First-principles data

formula & symmetry & theory & result & observed \\
\hline
cubic Cs$_2$AgBiBr$_6$ (CABB) & Fm$\bar{3}$m, #225 & HSE06 & computed least direct gap 3.19 eV & Cs2AgBiBr6 (Fm-3m): smallest direct gap 2.5 eV (film, optical absorption) \\
monoclinic SrSiN$_2$ & P2$_1$/c, #14 & HSE06 & computed least direct gap 4.20 eV; computed band gap with spin-orbit coupling 4.07 eV & optical gap 4.2 eV (roughly, at an unstated temperature) \\
1T-platinum(IV) sulfide & P$\bar{3}$m1, #164 & rev-vdW-DF2 & computed least direct gap 0.67 eV & - \\
tetragonal Cu$_2$BeSiS$_4$ & I$\bar{4}$2m, #121 & HSE06 & computed least direct gap 2.90 eV; density 3.61 g/cm³; energy above competing phases 39 meV/atom & - \\
orthorhombic VRhP & Pnma, #62 & HSE06 & computed least direct gap 0.35 eV & - \\
Ba8Mn8O21 & Pm & HSE06 & computed least direct gap 2.54 eV & - \\
orthorhombic Ba$_2$ZnAs$_2$ & Ibam, #72 & HSE06 & computed least direct gap 1.33 eV & - \\
orthorhombic CrOBr (chromium oxybromide) & Pmmn, #59 & HSE06 & computed least direct gap 3.02 eV & - \\